Calculations on CuCr5Se8 (F-43m) with AM05 yield an electronic density of states near the Fermi level (within about 0.4 eV) of 0.312 states/eV per atom, a spin polarization around the Fermi energy of 90.74 % and a maximum atom-resolved spin moment of 3.289 μB.

Calculations on Ba2WCuO6 (I4/mmm) (biaxially strained by +2% in the (001) plane) with SevenNet-0 (machine-learned potential) yield a V/N of 14.3 Å³/atom. In the lab, unstrained Ba2WCuO6 (I4/m) shows a volume of 13.37 Å³/atom (diffraction).

Calculations on AlZn2SbO6 (R3) (on the lattice of ScZn2SbO6) with MACE-MPA-0 (machine-learned potential) yield a GH of 55.24 GPa, a VRH Young's modulus of 143.2 GPa, a single-crystal elastic constant C11 of 235.8 GPa, a single-crystal elastic constant C12 of 95.79 GPa, a single-crystal elastic constant C13 of 46.25 GPa and a single-crystal elastic constant C33 of 215.1 GPa.

Calculations on WMo2TiSe8 (P3m1) (+3.6% uniaxial deformation along [11-20], cell otherwise fixed) with r²SCAN+D3(BJ) yield an electronic density of states near the Fermi level (within about 0.4 eV) of 0.156 states/eV per atom, a strain energy Es of 13.44 meV/atom and a uniaxial stress σ (positive in tension) of 5.513 GPa.